{"compound": "Sc3PdO", "space_group": "Pm-3m, cubic", "method": "r²SCAN", "remark": "the magnetic order is undecided", "maximum local magnetic moment [μ_B]": 0.17, "magnetization [T]": 0.19, "abs((N_↑ − N_↓)/(N_↑ + N_↓)) at E_F [%]": 44, "energy change from FM to the most stable non-FM ordering [meV per magnetic atom]": 8}
{"compound": "KEuO2", "space_group": "R-3m, rhombohedral", "method": "r²SCAN", "remark": "the magnetic order is undecided", "maximum local magnetic moment [μ_B]": 6.00, "magnetization [T]": 1.04, "energy change from FM to the most stable non-FM ordering [meV per magnetic atom]": 0.0}
{"compound": "ScHfCo2", "space_group": "Fm-3m, cubic", "method": "r²SCAN", "maximum local magnetic moment [μ_B]": 1.23, "magnetization [T]": 0.21, "abs((N_↑ − N_↓)/(N_↑ + N_↓)) at E_F [%]": 62, "energy change from FM to the most stable non-FM ordering [meV per magnetic atom]": 73}
{"compound": "pyrochlore Tl2Mn2O7", "method": "r2SCAN+U", "maximum local magnetic moment [μ_B]": 2.70, "magnetization [T]": 0.57, "energy change from FM to the most stable non-FM ordering [meV per magnetic atom]": 19, "experimental value": "ordered moment 2.5 μB (polycrystal, for Mn, 50 K, neutron powder diffraction), saturation magnetisation 0.4 T"}
{"compound": "Ba2FeCrO8", "space_group": "P21/m", "method": "r2SCAN+U", "maximum local magnetic moment [μ_B]": 1.43, "magnetization [T]": 0.00, "energy change from FM to the most stable non-FM ordering [meV per magnetic atom]": -4}
{"compound": "GdSBr", "space_group": "R-3m, rhombohedral", "method": "r2SCAN+rVV10", "maximum local magnetic moment [μ_B]": 6.96, "magnetization [T]": 0.00, "energy change from FM to the most stable non-FM ordering [meV per magnetic atom]": -1}
{"compound": "Eu2Ir2I", "space_group": "P-6m2, hexagonal", "method": "r²SCAN", "remark": "the magnetic order is undecided", "maximum local magnetic moment [μ_B]": 6.79, "magnetization [T]": 1.06, "abs((N_↑ − N_↓)/(N_↑ + N_↓)) at E_F [%]": 86}
{"compound": "MnClF", "space_group": "Pmmn, orthorhombic", "method": "r2SCAN+rVV10", "maximum local magnetic moment [μ_B]": 4.14, "magnetization [T]": 0.00, "energy change from FM to the most stable non-FM ordering [meV per magnetic atom]": -35.2}
{"compound": "Sr2DyCu3O6", "space_group": "P4/mmm", "method": "r²SCAN", "remark": "4f moments left out", "maximum local magnetic moment [μ_B]": 0.50, "magnetization [T]": 0.00, "energy change from FM to the most stable non-FM ordering [meV per magnetic atom]": -65}
{"compound": "VMn", "space_group": "Pm-3m, cubic", "method": "r²SCAN", "maximum local magnetic moment [μ_B]": 2.62, "magnetization [T]": 0.09, "abs((N_↑ − N_↓)/(N_↑ + N_↓)) at E_F [%]": 6}
{"compound": "Lu3Y2Pt2In", "space_group": "I-42m, tetragonal", "method": "r²SCAN", "maximum local magnetic moment [μ_B]": 0.05, "magnetization [T]": 0.03, "abs((N_↑ − N_↓)/(N_↑ + N_↓)) at E_F [%]": 2}
{"compound": "LaNi4Cd", "space_group": "F-43m, cubic", "method": "r²SCAN", "maximum local magnetic moment [μ_B]": 0.26, "magnetization [T]": 0.10, "abs((N_↑ − N_↓)/(N_↑ + N_↓)) at E_F [%]": 53, "energy change from FM to the most stable non-FM ordering [meV per magnetic atom]": 6}